First-principles data

PBEsol predicts that erbium orthovanadate in I4$_1$/amd has a c$_{33}$ of 330 GPa, a c$_{44}$ of 47.6 GPa and a c$_{66}$ of 19.7 GPa. Experiment gives it a C33 of 313 GPa (Brillouin scattering), a C44 of 50.1 GPa (Brillouin scattering) and a C66 of 17.7 GPa (Brillouin scattering).

r²SCAN+D3 predicts that PbFeO(BO$_3$) in Pnma has a c$_{33}$ of 129 GPa, a c$_{44}$ of 72.3 GPa and a c$_{66}$ of 44.4 GPa.

revPBE gives BaFeSi$_4$O$_{10}$ in P4/ncc a c$_{33}$ of 87.0 GPa, a c$_{44}$ of 14.4 GPa and a c$_{66}$ of 37.2 GPa.

revPBE predicts that osmium in P6$_3$/mmc has a c$_{33}$ of 805 GPa, a c$_{44}$ of 251 GPa and a c$_{66}$ of 251 GPa. As measured, it has a C33 of 819.9 GPa (single crystal, 300 K), a C44 of 259.2 GPa (single crystal, 300 K) and a C66 of 268 GPa (single crystal).

optB86b-vdW predicts that half-Heusler titanium nickel tin in F-43m has a c$_{33}$ of 232 GPa, a c$_{44}$ of 67.8 GPa and a c$_{66}$ of 67.8 GPa.

HSE06+D3 predicts that rutile SnO2 in P42/mnm has a c$_{33}$ of 467 GPa, a c$_{44}$ of 104 GPa and a c$_{66}$ of 218 GPa. Measurements on SnO2 (P42/mnm) find a C33 of 449.6 GPa (single crystal), a C44 of 103.7 GPa (single crystal) and a C66 of 207.4 GPa (cassiterite (rutile structure), 298 K).

r²SCAN0 gives rock-salt europium(II) selenide in Fm-3m a c$_{33}$ of 112 GPa, a c$_{44}$ of 24.0 GPa and a c$_{66}$ of 24.0 GPa. In the lab, it shows a C44 of 22.8 GPa (cubic, 77 K).

r²SCAN0 predicts that α-tin has a c$_{33}$ of 78.1 GPa, a c$_{44}$ of 40.2 GPa and a c$_{66}$ of 40.2 GPa. In experiments on it, the C44 is 36.2 GPa (gray tin).

PBEsol predicts that chalcopyrite cadmium germanium arsenide has a c$_{33}$ of 79.7 GPa, a c$_{44}$ of 39.2 GPa and a c$_{66}$ of 37.9 GPa. As measured, CdGeAs2 (I-42d) has a C33 of 83.4 GPa (tetragonal, single crystal, 298 K), a C44 of 42.1 GPa (chalcopyrite, single crystal, 290 K, ultrasonic wave velocity) and a C66 of 42.3 GPa (single crystal).

HSEsol gives chalcopyrite zinc tin arsenide in I-42d a c$_{33}$ of 101 GPa, a c$_{44}$ of 48.4 GPa and a c$_{66}$ of 48.1 GPa.

r²SCAN+U gives h-lutetium manganite in P6$_3$cm a c$_{33}$ of 357 GPa, a c$_{44}$ of 105 GPa and a c$_{66}$ of 57.3 GPa.

PBE+D3 gives zircon gadolinium vanadate a c$_{33}$ of 291 GPa, a c$_{44}$ of 42.4 GPa and a c$_{66}$ of 13.4 GPa.

r²SCAN0 predicts that skutterudite LaRu$_4$P$_{12}$ has a c$_{33}$ of 341 GPa, a c$_{44}$ of 125 GPa and a c$_{66}$ of 125 GPa.

vdW-DF2 gives sphene (calcium titanium silicate) in C2/c a c$_{33}$ of 232 GPa, a c$_{44}$ of 53.1 GPa and a c$_{66}$ of 66.6 GPa.

r²SCANh predicts that perovskite KZnF3 in Pm-3m has a c$_{33}$ of 148 GPa, a c$_{44}$ of 37.8 GPa and a c$_{66}$ of 37.8 GPa. Experimentally, it has a C44 of 38.1 GPa.

r²SCANh gives Ti$_2$AlN in P6$_3$/mmc a c$_{33}$ of 322 GPa, a c$_{44}$ of 142 GPa and a c$_{66}$ of 141 GPa.

PBE+U predicts that hedenbergite (CaFeSi$_2$O$_6$) has a c$_{33}$ of 232 GPa, a c$_{44}$ of 60.6 GPa and a c$_{66}$ of 15.6 GPa.

MS2 predicts that orthorhombic perovskite sodium manganese trifluoride has a c$_{33}$ of 95.6 GPa, a c$_{44}$ of 19.5 GPa and a c$_{66}$ of 26.0 GPa.

PBE+D3 gives zircon-type lutetium orthophosphate in I4$_1$/amd a c$_{33}$ of 369 GPa, a c$_{44}$ of 80.6 GPa and a c$_{66}$ of 21.8 GPa. In experiments on it, the C33 is 382 GPa (Brillouin scattering), the C44 is 84.6 GPa (Brillouin scattering) and the C66 is 21.7 GPa (Brillouin scattering).

optB86b-vdW predicts that Cr3C2 in Pnma has a c$_{33}$ of 516 GPa, a c$_{44}$ of 238 GPa and a c$_{66}$ of 250 GPa.

r²SCANh gives cubic barium fluoride a c$_{33}$ of 95.4 GPa, a c$_{44}$ of 26.6 GPa and a c$_{66}$ of 26.6 GPa. Experiment gives it a C44 of 25.4 GPa (300 K).

optB86b-vdW gives layered LCO in R-3m a c$_{33}$ of 226 GPa, a c$_{44}$ of 64.6 GPa and a c$_{66}$ of 127 GPa.

B3LYP predicts that corundum-type chromium(III) oxide has a c$_{33}$ of 356 GPa, a c$_{44}$ of 154 GPa and a c$_{66}$ of 114 GPa. As measured, it has a C33 of 362 GPa (single crystal) and a C44 of 159 GPa (single crystal).

rev-vdW-DF2 predicts that hcp rhenium in P6$_3$/mmc has a c$_{33}$ of 686 GPa, a c$_{44}$ of 160 GPa and a c$_{66}$ of 176 GPa. As measured, it has a C33 of 682.7 GPa (single crystal, 300 K), a C44 of 161 GPa (single crystal) and a C66 of 171.4 GPa (hexagonal, single crystal, 298 K).